Computed values

[PET-OMAD-S+D3(BJ) (machine-learned potential)] C22H16N2 (space group P21/c), under 1 GPa pressure: volume per atom = 8.8 Å³ per atom [observed: C22H16N2 (P21/c) at ambient pressure: volume 10.29 Å³/atom (120 K, diffraction)]
[mBEEF] NbPdSi (space group Pnma): calculated bandgap energy = 0.00 eV
[SevenNet-0 (machine-learned potential)] L10 FeNi: lowest zone-centre optic mode frequency (negative when imaginary) = 172.8 1/cm
[PBEsol] SiC (space group Pnnm): volume per atom = 10.9 Å³ per atom [observed: SiC (24-layer polytype, R3m): volume 10.37 Å³/atom (diffraction)]
[HSE06] Gd3TiO (space group P-4m2), lattice fixed to that of Gd3ZrO (remark: doubtful): maximum site-projected spin moment = 6.993 μB
[r2SCAN] Ca2HfSc3Ir4 (space group C222): mean density of states in a window of roughly ±0.2 eV centred on E_F = 0.418 states/eV per atom
[BLYP] VSnO2 (space group R-3m): net magnetization = 0.46 Bohr magnetons per atom
[PBEsol] ilmenite CdSnO3 (space group R-3): volume per atom = 13.1 Å³ per atom